Task: estimate the HISS result for La3As2Te (Immm).
Answer: density of states within about 0.2 eV of the Fermi level 0.259 states/eV per atom

Q: What does DFT-r2SCAN give for YAgSSe (Cmm2, #35) ([010] axis strained uniaxially by +0.75%)?
A: The static permittivity is 17.5.

Q: What does DFT-PBEsol give for gurimite (Ba3V2O8) ([1-100] axis strained uniaxially by -0.75%)?
A: The volume is 15.4 Å³/atom.
In experiments on unstrained Ba3V2O8 (R-3m), the volume is 15.70 Å³/atom (diffraction).

Q: What does DFT-HSE06 give for Sr2ScO3Cl (P4/nmm) (+1.5% uniaxial strain along [110])?
A: The theoretical smallest direct gap is 5.711 eV.